First-principles data

At the PBE+D3(BJ) level, monoclinic potassium chlorostannate (+2.4% biaxial strain in the (010) plane) shows a calculated lowest direct bandgap of 2.864 eV.
According to r2SCAN, CdZn4SSe4 [Imm2] has a calculated lowest direct bandgap of 1.753 eV.
Experimentally, unstrained BaTiO3 (tetragonal, P4mm) has a smallest direct gap of 3.13 eV (single crystal, 298 K, from k^2 extrapolation, optical absorption edge). According to r2SCAN, orthorhombic barium titanium oxide (-2.4% biaxial strain in the (001) plane, other dimensions held) has a calculated lowest direct bandgap of 2.641 eV.
According to HSE06, Al4B4P5As3 [P3m1] has a calculated lowest direct bandgap of 0.551 eV.
At the mBJ level, indium monoiodide [Cmcm] (at 3 GPa) shows a calculated lowest direct bandgap of 1.180 eV.
At the PBEsol level, the potassium indium tantalum chloride K4InTaCl12 [R-3m] (+3% biaxial strain in the (0001) plane) shows a calculated lowest direct bandgap of 1.817 eV.
According to PBE+D3(BJ), PbSiN2 [P3m1] (+1% biaxial strain in the (0001) plane, other dimensions held) has a calculated lowest direct bandgap of 1.341 eV.
According to RPBE, KNaI2 [R-3m] has a calculated lowest direct bandgap of 3.754 eV.
At the HSE03 level, Lu2GaAlO6 [R3] shows a calculated lowest direct bandgap of 5.318 eV.
At the HSE06 level, calcite-type indium(III) borate [R-3c] shows a calculated lowest direct bandgap of 5.229 eV.
At the PBE0 level, K3Cl2Br [P-3m1] shows a calculated lowest direct bandgap of 6.762 eV.
Measurements on Si (Fd-3m) find a smallest direct gap of 3.29 eV (at 300 K, by electroreflectance, on a single crystal). At the HSE06@PBE level, hexagonal diamond elemental silicon [P63/mmc] shows a calculated lowest direct bandgap of 1.629 eV.